DFT results

According to r2SCAN, Ni3TeO6 (R3) (remark: not the ground state; without LO-TO splitting) has a top zone-centre optical mode of 652 1/cm. In experiments on it, the highest zone-centre phonon is 693 cm⁻¹ (single crystal, 4 K, polarized Raman).